{"compound": "Sn3InNi3", "space_group": "No. 8", "method": "DFT (PBEsol)", "formation energy [eV/atom]": -0.25}
{"compound": "TaN", "space_group": "No. 194", "system": "at 1.5 GPa", "method": "optB86b-vdW", "volume [Å³/atom]": 10.8, "expt.": "TaN (P63/mmc) at ambient pressure: volume = 9.89 Å³/atom (diffraction)"}
{"compound": "NiAs-type NbS", "system": "-1.5% uniaxial strain along [1-100]", "method": "PET-MAD-S 1.6 (machine-learned potential)", "energy relative to the unstrained cell [meV/atom]": 1.667, "uniaxial stress, positive in tension [GPa]": -2.231}
{"compound": "C8H6F3NO", "space_group": "No. 2", "method": "PET-OMat-S+D3(BJ) (machine-learned potential)", "lowest optical phonon at the zone centre (negative if imaginary) [cm⁻¹]": 47.59}
{"compound": "C52H32N6", "space_group": "No. 2", "system": "at 1.5 GPa", "method": "HSE06+D3", "computed smallest direct gap [eV]": 2.302}
{"compound": "C10H12As2O4", "space_group": "No. 2", "method": "r²SCAN+D3(BJ)-ATM", "electron effective mass [m_e]": 1.71}
{"compound": "CuAu6V", "space_group": "No. 123", "method": "DFT (PBEsol)", "computed band gap [eV]": 0.00}
{"compound": "CdClI", "space_group": "No. 11", "system": "+1.2% uniaxial strain along [001]", "method": "DFT-LDA", "remark": "doubtful: it relaxed to a cell whose proportions differ from the given one's by over 8%", "volume [Å³/atom]": 27.6}